Calculated properties

PBE+D3(BJ) run on tetragonal rutile stannic oxide, (100) slab, 9.7 Å film finished: electron affinity (EA) = 6.46 eV [expt.: SnO2 (P42/mnm): electron affinity 4.5 eV]
PBEsol run on hcp ruthenium metal (space group P6_3/mmc, #194), (0001) slab, 17.0 Å film finished: calculated energy gap = 0.00 eV [expt.: bulk Ru (P63/mmc): band gap 0 eV (a metal, no gap)]